DFT results

- Na2Mg(CO3)2 in R-3: LAK volume 10.2 Å³/atom; vs observed: volume = 10.54 Å³/atom (diffraction)